DFT results

tetragonal Ta3Si (tantalum silicide) (space group I-4, #82)
functional: vdW-DF2
DOS within ~0.4 eV of E_F: 0.703 states/eV per atom

Rb2In2PbSn (space group P4mm)
functional: r2SCAN+D3(BJ)
remark: doubtful
DOS within ~0.2 eV of E_F: 0.184 states/eV per atom

SrPbSSe (space group R3m)
functional: B1WC
computed band-gap energy: 2.31 eV

tetragonal BaCdBiF (barium cadmium bismuth fluoride) (space group P4/nmm, #129)
functional: DFT-PBEsol
Hill-averaged shear modulus G_H: 13.10 GPa
Young's modulus E in the Hill approximation: 35.45 GPa
elastic constant C11: 86.92 GPa
elastic constant C12: 21.73 GPa
elastic constant C13: 30.19 GPa

orthorhombic KNa4I5 (potassium sodium iodide) (space group Immm, #71)
functional: DFT-r2SCAN
effective mass of electrons: 0.30 m_e

rhombohedral ZrTi3S8 (zirconium titanium sulfide) (space group R-3m, #166)
functional: PET-MAD-S 1.6+D3(BJ) (machine-learned potential)
cell volume per atom: 20.5 Å³/atom

Ni5Cu2 (space group Immm)
functional: PET-OMat-S (machine-learned potential)
cell volume per atom: 11.0 Å³/atom

RuAl5 (space group P-3m1)
functional: MACE-MPA-0 (machine-learned potential)
lowest zone-centre optic mode frequency (negative when imaginary): 61.63 cm^-1

triclinic C22H18O2 (space group P-1, #2), external pressure of 2 GPa
functional: DD-PBE0
computed band-gap energy: 4.12 eV

tetragonal Fe5Sn4Si (iron tin silicide) (space group P4/mmm, #123)
functional: BEEF-vdW
computed band-gap energy: 0.00 eV

tetragonal MgCd2Zn2O5 (magnesium cadmium zinc oxide) (space group I-4m2, #119)
functional: DFT-HSE06
reflectance R at λ = 589 nm: 16.17 %
refractive index n (λ = 589 nm): 2.330
extinction coefficient at 589 nm: 0.170
refractive index n (λ = 193 nm): 1.890
extinction coefficient at 193 nm: 0.405

spinel MgIn2Se4
functional: MACE-MPA-0+D3(BJ) (machine-learned potential)
energy per atom referenced to the R-3m structure: 20.83 meV atom⁻¹

trigonal intermetallic Pd2AuCuSn4 (space group P-3m1, #164)
functional: DFT-r2SCAN
DOS within ~0.2 eV of E_F: 0.331 states/eV per atom

PbHg2S3 (space group Cc)
functional: DFT-PBEsol
E_form: -0.21 eV per atom

MgPbZn2Te4 (space group Amm2), on the lattice of MgCdZn2Te4
functional: LAK
hole effective mass m_h* harmonically averaged over directions: 0.387 m_e

wolframite-type InTaO4, (001)-plane biaxial strain: +0.5%
functional: DFT-r2SCAN
cell volume per atom: 12.2 Å³/atom
expt.: unstrained InTaO4 (P2/c): volume 11.98 Å³/atom (diffraction)

tetragonal Ni3AlSi2 (nickel aluminum silicide) (space group P4/mmm, #123), external pressure of 2.5 GPa
functional: WC
DOS within ~0.2 eV of E_F: 0.255 states/eV per atom

monoclinic C6H2F4O2 (space group P21/c, #14), external pressure of 0.5 GPa
functional: HSE06+D3
maximum distance from H to its first-shell neighbors: 0.985 Å
ΔV/V_0: -3.567 %

Ni3Au2Ga (space group Cmmm)
functional: DFT (LDA)
DOS within ~0.2 eV of E_F: 0.567 states/eV per atom

Co6In5Al (space group Cmmm)
functional: MACE-MPA-0 (machine-learned potential)
Hill-averaged shear modulus G_H: 61.47 GPa
Young's modulus E in the Hill approximation: 159.7 GPa
ν_H: 0.299
longitudinal sound speed in the polycrystalline material: 4.883 km s⁻¹
transverse wave speed c_T in a polycrystalline solid: 2.616 km s⁻¹
Debye temperature derived from elastic moduli: 355.0 K

TlYbBr3 (space group Pm-3m)
functional: DFT-PBEsol
remark: without LO-TO splitting
highest-frequency Γ mode without LO–TO splitting: 183 cm^-1

monoclinic GdYO4 (gadolinium yttrium oxide) (space group Cm, #8), in the LuYO4 lattice
functional: PBEsol+SOC
total magnetic moment per atom: 1.16 Bohr magnetons per atom

Y3LuTe2SeS (space group Pm)
functional: MACE-MPA-0 (machine-learned potential)
bulk modulus B_0: 68 GPa

triclinic CaSrP2Te3Se3 (space group P1, #1)
functional: rev-vdW-DF2
remark: doubtful
hole effective mass m_h* harmonically averaged over directions: 0.924 m_e

MoCr2InB4 (space group Pmmm)
functional: PET-OMat-S (machine-learned potential)
bulk modulus B_0: 185 GPa

rhombohedral PdPbF6 (palladium lead fluoride) (space group R-3m, #166)
functional: PET-MAD-S 1.6 (machine-learned potential)
E_form: -1.94 eV per atom

tetragonal Mn2NiSi (manganese nickel silicide) (space group I4/mmm, #139)
functional: DFT (LDA)
lowest zone-centre optic mode frequency (negative when imaginary): 113.3 cm^-1

tetragonal LiAlO2 (lithium aluminum oxide) (space group I-42d, #122)
functional: DFT-HSE06
computed E_g (direct): 7.168 eV

CrIr2Ni9 (space group P4/mmm), on the lattice of CrFe2Ni9
functional: DFT-r2SCAN
bulk modulus B_0: 273 GPa

monoclinic Ag2ZnSnS3Te (space group Cm, #8)
functional: MN15
computed E_g (direct): 2.309 eV

orthorhombic Ba3CdO4 (barium cadmium oxide) (space group Amm2, #38), in the Ba3PbO4 lattice
functional: Hartree-Fock
median optical transition energy: 17.31 eV

Co4CuIn5 (space group P4/mmm)
functional: MS-PBEl
remark: doubtful: it includes the strain energy of another functional's geometry
E_form: 0.11 eV per atom